Simulation summary

* OsRuAl₄ (C2/m, no. 12), +1.2% [010]/[100] shear strain: PET-MAD-S 1.6 (machine-learned potential) lowest optical phonon at the zone centre (negative if imaginary) 126.0 cm⁻¹
* double perovskite Cs2AgInBr6 (Fm-3m): PBE+D3(BJ) (remark: doubtful: the gap is so narrow that the bands may be crossed or inverted) theoretical smallest direct gap 0.078 eV [expt.: optical gap 2.36 eV (powder, diffuse reflectance)]
* BiNbC₂ (P6₃mc, no. 186): r2SCAN+D3(BJ) mean electron effective mass 0.41 electron masses
* lithium metasilicate (Cmc2₁, no. 36), -2.4% biaxial (100) strain at constant perpendicular cell length: HSE06@PBE theoretical smallest direct gap 7.989 eV